{"compound": "AlInPSb", "space_group": "#160", "system": "(11-20)-oriented surface, slab thickness = 8.4 Å", "method": "HSE06", "calculated minimum vertical band gap [eV]": 1.770}
{"compound": "Co5Ni3Ru2", "space_group": "#156", "system": "substitutional Fe on the Co site (FeCo) (next to 9 Co and 3 Ru), with 20% iron", "method": "PBEsol+DMFT", "maximum dynamically screened moment of a d shell in the paramagnetic state [μB]": 1.049, "maximum instantaneous local moment of a d shell [μB]": 1.971}
{"compound": "C9LaW8", "space_group": "#160", "system": "two solute atoms far from each other", "method": "HSE06", "remark": "doubtful: it includes the strain energy of another functional's geometry", "pair interaction energy (negative = attractive) [eV]": -1.149}
{"compound": "NiSi2Zr2", "space_group": "#12", "system": "(010)-oriented surface, slab thickness = 7.7 Å", "method": "LDA", "workfunction [eV]": 4.3}
{"compound": "AlTa6Ti8", "space_group": "#148", "system": "(0001)-oriented surface, slab thickness = 11.2 Å", "method": "r2SCAN", "N(E) within ~0.2 eV of EF [states/eV per atom]": 1.324}
{"compound": "BaCrS2", "space_group": "P4/nmm", "system": "(100) surface, 4.5 Å film", "method": "HSE06", "IP [eV]": 3.8}
{"compound": "UPdIn", "space_group": "P-62m", "method": "HSE12", "calculated band-gap energy [eV]": 0.0, "observed": "band gap 0 eV (ZrNiAl type, a metal, no gap)"}
{"compound": "Ba2Au6Tl5In", "space_group": "Pm", "method": "PBEsol", "bulk modulus [GPa]": 59}
{"compound": "Mo3W5", "space_group": "#25", "system": "neutral W on the Mo site (WMo) (next to 4 Mo and 4 W), tungsten-rich, 32 atoms/cell", "method": "PBEsol", "formation energy E_f [eV]": 0.0}
{"compound": "AlAsInSb", "space_group": "#160", "system": "substitutional Zn on the In site (ZnIn) (next to 1 As and 3 Sb), 1 out of 8", "method": "LDA", "remark": "doubtful: the moment doesn't fit the electron count, so bands are partly filled on this k-mesh", "total spin moment ms of the cell [μB]": 0.527, "max. atomic spin moment ms [μB]": 0.098}
{"compound": "Ge4HfO8Sn", "space_group": "#10", "system": "neutral vacant Ge site (VGe) (site 2 of 2), 42-atom simulation cell, with respect to the elemental phases", "method": "r2SCAN", "formation energy E_f [eV]": 1.3}
{"compound": "AlGaIn3Sb5", "space_group": "#44", "system": "(100)-oriented surface, slab thickness = 4.5 Å", "method": "HSE06", "calculated minimum vertical band gap [eV]": 1.459}
{"compound": "EuGe3Pt", "space_group": "#107", "method": "r2SCAN", "max. atomic spin moment ms [μB]": 6.464}
{"compound": "Co2Cu5", "space_group": "#12", "system": "(001)-oriented surface, slab thickness = 7.6 Å", "method": "EAM (force field)", "γ_surf [J m⁻²]": 2.2}
{"compound": "Cd4S3Se", "space_group": "Pm", "system": "neutral Se vacancy, 32-atom cell", "method": "sX-LDA", "calculated largest gap near EF [eV]": 1.776, "calculated occupied-unoccupied gap [eV]": 1.776}
{"compound": "minium (lead tetroxide)", "system": "substitutional Sb on the Pb site (SbPb) (6-fold site), 1 out of 12", "method": "HSE06", "calculated largest gap near EF [eV]": 1.284, "calculated occupied-unoccupied gap [eV]": 0.000, "observed": "undoped Pb3O4 (red lead, P42/mbc): band gap 2.14 eV"}
{"compound": "RuPdAs", "space_group": "F-43m", "method": "r2SCAN", "Poisson's ratio (Hill)": 0.339, "longitudinal sound speed in the polycrystalline material [km/s]": 5.362, "S-wave velocity of the polycrystalline material [km/s]": 2.648, "Debye temperature from elastic constants [K]": 352.6}
{"compound": "Na3BiO4", "space_group": "P2/c", "method": "SevenNet-0 (machine-learned potential)", "mean atomic volume [Å³/atom]": 14, "observed": "volume 13.08 Å³/atom (diffraction)"}
{"compound": "NiRh8", "space_group": "#139", "system": "(001)-oriented surface, slab thickness = 3.8 Å", "method": "HISS", "remark": "doubtful: it includes the strain energy of another functional's geometry", "γ_surf [J m⁻²]": 2.7}
{"compound": "Ag5Au", "space_group": "#189", "method": "PBEsol", "N(E) within ~0.2 eV of EF [states/eV per atom]": 0.291}
{"compound": "CrN5Ti2Zr2", "space_group": "#107", "system": "(110)-oriented surface, slab thickness = 4.4 Å", "method": "PBEsol+DMFT", "remark": "not the ground state", "calculated band-gap energy [eV]": 0.0}
{"compound": "Al6As4PSb", "space_group": "#8", "method": "PET-OMAD-S (machine-learned potential)", "arithmetic mean of the Voigt and Reuss shear moduli [GPa]": 35.59, "Young's modulus (Voigt–Reuss–Hill average) [GPa]": 90.53, "maximum phonon frequency at Γ (simulation cell) [1/cm]": 396.1, "energy of mixing ΔE_mix (reference states: Al3PAs2 and Al3SbAs2, both in space group Imm2) [meV/atom]": 8.324, "Poisson's ratio (Hill)": 0.272, "calculated Vickers hardness (empirical relation) [GPa]": 5.374}
{"compound": "Fe2Ga2S5", "space_group": "P63/mmc", "system": "sheet, 1 layer", "method": "rVV10", "remark": "not the ground state", "ΔHf [eV per atom]": -0.5}
{"compound": "AlRu3Sc2", "space_group": "#65", "method": "LDA", "N(E) within ~0.2 eV of EF [states/eV per atom]": 0.875}
{"compound": "Si3Sn", "space_group": "#115", "system": "substitutional Al on the Sn site (AlSn) (site 2 of 2), with 8.33% aluminum", "method": "BEEF-vdW", "calculated occupied-unoccupied gap [eV]": 0.000}
{"compound": "Hg3Sr", "space_group": "#194", "method": "r2SCAN", "mean atomic volume [Å³/atom]": 27}
{"compound": "Ca4Cu", "space_group": "P-1", "system": "neutral B interstitial, 30-atom cell, Cu-rich", "method": "SevenNet-0 (machine-learned potential)", "formation energy E_f [eV]": 0.7}
{"compound": "Cs2MnSnTe4", "space_group": "#70", "system": "(001)-oriented surface, slab thickness = 12.7 Å", "method": "HISS", "electron affinity (EA) [eV]": 3.1}
{"compound": "Ca2Pd", "space_group": "#189", "system": "(10-10)-oriented surface, slab thickness = 13.6 Å", "method": "r2SCAN", "calculated band-gap energy [eV]": 0.0}
{"compound": "PdSeY2", "space_group": "#166", "method": "SevenNet-l3i5 (machine-learned potential)", "arithmetic mean of the Voigt and Reuss shear moduli [GPa]": 15.11, "Young's modulus (Voigt–Reuss–Hill average) [GPa]": 41.65, "C11 [GPa]": 81.74, "C12 [GPa]": 45.12, "C13 [GPa]": 50.15, "C33 [GPa]": 63.41}
{"compound": "Ag3Pt", "system": "(11-20)-cut slab, roughly 8 Å in thickness, a {110} face of the cubic parent, outermost silver substituted with gold", "method": "PBEsol", "mean nearest-neighbour distance [Å]": 2.728, "out-of-plane distance between the outermost atoms [Å]": 7.026, "nearest-neighbor distance between a substituted site and the rest of the film [Å]": 2.737}
{"compound": "N2SrTi", "space_group": "#129", "system": "(100)-oriented surface, slab thickness = 9.6 Å", "method": "HSE12+SOC", "calculated minimum vertical band gap [eV]": 2.920, "observed": "bulk N2SrTi (P4/nmm): band gap 1.63 eV (polycrystal, optical absorption edge)"}